Simulation summary

LAK gives W substituting for Ta in AlB2-type TaB2 (P6/mmm) (1 in 8) (remark: doubtful: it includes the strain energy of another functional's geometry) a substitution energy of 1.94 eV. PET-OMAD-S+D3(BJ) (machine-learned potential) gives the tetragonal NaLiCl₂(110) surface (#123) (slab thickness = 10.7 Å) a surface energy σ of 0.33 J m⁻². DFT-r2SCAN predicts that a germanium substitutional on aluminum in fluorite-type Al₂Cu (#225) (with 6.25% germanium) has a unit-cell parameter a of 5.729 Å, a mean dopant–neighbour distance over the 4 closest atoms of 2.475 Å and a relative change in volume per atom of -0.202 %. PBE+D3(BJ) gives a sheet of γ-InSe (R3m) (2 layers) a calculated band gap of 1.03 eV. Experimentally, InSe (R3m) has a band gap of 1.39 eV (nanostructure, 7 layers, 300 K, Photoluminescence). DFT (LDA) predicts that the trigonal Fe₃CoPtNi(11-20) surface (#156) (slab thickness = 4.0 Å) has an electronic density of states near the Fermi level (within about 0.2 eV) of 0.986 states/eV per atom and a maximum local spin moment of 2.916 μ_B. LAK predicts that an ultrathin sheet of In₄TeSe₂S has a calculated band gap of 2.10 eV. DFT-PBE predicts that orthorhombic Al₂InN₃ (#36) has an average distance d_avg from Al to the 4 nearest atoms of 1.909 Å. DFT-PBE predicts that a (11-20)-oriented surface of rhombohedral digallium trisulfide (Ga₂S₃) (#148) (slab thickness = 6.2 Å) (remark: doubtful: the cells may differ in a second way, such as a distortion that only some of them made, so their differences needn't come from the stated change) has a VBM depth below vacuum of 6.42 eV. DFT-PBEsol predicts that a (110)-oriented surface of monoclinic sodium metaantimonite (NaSbO₂) (#15) (slab thickness = 9.2 Å) has a VBM depth below vacuum of 4.03 eV. r2SCAN+rVV10 gives an iron substitutional on copper (next to 2 Ag, 6 Cu and 4 Sn) in monoclinic AgCu₂Sn (#11) (with 6.25% iron) an electronic density of states near the Fermi level (within about 0.4 eV) of 0.269 states/eV per atom, a spin polarisation near the Fermi level of -12.53 %, a total spin moment ms of the cell of 2.937 μ_B and a maximum local spin moment of 2.841 μ_B. DFT-PBEsol gives the Cu3Au-type MnPt₃(111) surface (slab thickness = 11.3 Å) a WF of 5.30 eV. DFT-PBEsol gives a neutral S-on-Se antisite in Cd4Se3S (P-43m) (32-atom cell) a calculated largest gap near EF of 0.559 eV and a calculated energy gap between occupied and unoccupied states of 0.559 eV. DFT-PBE gives the (010) surface of TiSi (Cmmm) (8.2 Å film) a WF of 3.58 eV. HSE06@PBE gives an ultrathin sheet of monoclinic BiSbTe₃ (#12) (1-layer-thick film) a calculated smallest valence-to-conduction band gap at the same k-point of 1.403 eV. DFT-PBE predicts that the (110) surface of CoAuZn2 (P4/mmm) (6.6 Å film) has a magnetic moment per atom of 0.24 μB per atom. DFT-PBEsol gives a slab cut parallel to the (110) plane of CoHf (approximately 9 Å thick, with Sn on the outermost Hf sites) an electronic density of states near the Fermi level (within about 0.2 eV) of 0.735 states/eV per atom.